Task: estimate the PBEsol result for Hf2TiSnO8 in Cm.
Answer: formation energy -3.02 eV/atom

Q: What does PET-MAD-S 1.6 (machine-learned potential) give for the (11-20) ordered ZnSe0.5Te0.5 surface in P3m1 (slab thickness = 8.3 Å)?
A: The specific surface energy is 0.30 J m⁻².

Q: What does LDA give for ordered Hf0.2Ti0.8S0.6Se1.4 in P3m1?
A: The density of states within about 0.4 eV of the Fermi energy is 0.278 states/eV per atom.

Q: What does vdW-DF-C09 give for a neutral V_{Ti} center in CrTiS4 in Cmmm (24-atom cell, μi = μi(pure element))?
A: The ΔEf is 6.03 eV.

Q: What does PBE give for the (010) ordered Sn0.5Si0.5O2 surface in Cmmm (slab thickness = 9.7 Å)?
A: The VBM depth below vacuum is 6.82 eV.

Q: What does r2SCAN give for an O_{F} center in CaCrF4 in I4/mcm (1 of 16 replaced)?
A: The ΔE_sub is 1.29 eV.

Q: What does PBE give for a neutral Pd_{Pb} center in Pb2Pd3As in R-3m (supercell of 24 atoms)?
A: The average outward breathing displacement of the defect's nearest neighbours is -0.075 Å and the maximum host-atom displacement is 0.302 Å.

Task: estimate the PBE result for the (11-20) PbSnSSe surface in R3m (slab thickness = 6.4 Å).
Answer: mean nearest-neighbor separation 2.656 Å, slab thickness between the outermost nuclei 4.200 Å and shortest nearest-neighbor distance 2.543 Å

Task: estimate the HSE06@PBE result for the (10-10) lutetium fluoride surface in P-3m1 (slab thickness = 10.1 Å).
Answer: VBM depth below vacuum 11.06 eV

Task: estimate the PBEsol result for the (100) surface of LiSnSb in Cmc21 (6.4 Å film).
Answer: E_vac − E_CBM 3.65 eV

Task: estimate the PBEsol result for Hg substituting for Ga (site 2 of 5) in Ga5Al3N8 in P3m1 (1 in 15) (remark: doubtful: it includes the strain energy of another functional's geometry).
Answer: ΔE_sub 5.10 eV

Experiment gives GaTe0.5Se0.5 (alloy, monoclinic, C2/m) a band gap of 1.8 eV (nanostructure, photoluminescence).
Q: What does HSE06@PBE give for Ga2TeSe in Cm?
A: The calculated smallest valence-to-conduction band gap at the same k-point is 1.202 eV.

Q: What does LDA give for Ru3RhCo2Al6 in Cmmm?
A: The density of states within about 0.4 eV of the Fermi energy is 0.629 states/eV per atom.

Q: What does RPBE give for a neutral V_{N} center (site 3 of 6) in In2Ga3AlN6 in P3m1 (supercell of 48 atoms) (remark: doubtful)?
A: The net magnetic moment of the simulation cell (spin only) is 0.250 μB and the max. atomic spin moment ms is 0.028 μB.

Task: estimate the r2SCAN+rVV10 result for a neutral Co_{Ni} center (site 2 of 2) in CoNi4Si10 in Immm (30-atom cell, μi = μi(pure element)) (remark: doubtful: it includes the strain energy of another functional's geometry).
Answer: ΔEf -0.60 eV

Q: What does PBE+D3(BJ) give for a sheet of ordered W0.5Mo0.5Se2 in C2/m (1 ML)?
A: The VBM depth below vacuum is 5.17 eV.

Q: What does r2SCAN give for zinc-blende GeC in F-43m?
A: The calculated widest band gap in the vicinity of the Fermi level is 1.915 eV and the calculated energy gap between occupied and unoccupied states is 1.915 eV.

Q: What does PBE give for BaSr3F4I4 in I4mm?
A: The highest Gamma-point phonon wavenumber of the calculated cell is 292.5 cm⁻¹.

Q: What does PBE+D4 give for a neutral B_{i} center in ordered Ga0.2Al0.8 in P-1 (supercell of 35 atoms)?
A: The density of states within about 0.4 eV of the Fermi energy is 0.381 states/eV per atom.

Task: estimate the r2SCAN result for K2Au3 in Immm.
Answer: density of states within about 0.2 eV of the Fermi energy 0.197 states/eV per atom

In experiments on TiC (Fm-3m), the mean surface energy is 1.19 J/m² (face).
Q: What does MACE-MPA-0 (machine-learned potential) give for the (110) rock-salt titanium carbide surface (slab thickness = 9.1 Å)?
A: The specific surface energy is 3.44 J m⁻².

Q: What does rev-vdW-DF2 give for Hf3Ge4Si2 in C222?
A: The formation energy is -0.44 eV/atom.

Task: estimate the PBEsol result for the (11-20) ordered AlP0.5Sb0.5 surface in R3m (slab thickness = 14.4 Å).
Answer: mean nearest-neighbor separation 2.431 Å, slab thickness between the outermost nuclei 13.39 Å and shortest nearest-neighbor distance 2.326 Å

Task: estimate the r2SCAN result for Al2InB3SbAs5 in Cm.
Answer: hole effective mass (harmonic mean over directions) 0.202 m₀ and enthalpy of mixing ΔH_mix from the Cm end members Al2InB3Sb6 and Al2InB3As6 -37.25 meV/atom